formula, symmetry, system, functional, result, experiment
CaH4ZnO4, -, "nanosheet, biaxial in-plane strain ε = +1%", DFT (PBE), ionization potential 4.39 eV, -
La3ScC, Pm-3m, -, PET-MAD-S 1.6 (machine-learned potential), bulk modulus 38 GPa, -
orthorhombic Fe2CoPt2Ru3, Pmm2, -, PET-OMat-S (machine-learned potential), formation energy 0.05 eV/atom, -
Ru2Ge3, P-4c2, -, DFT (LDA), volume 14.8 Å³/atom, volume 14.76 Å³/atom (diffraction)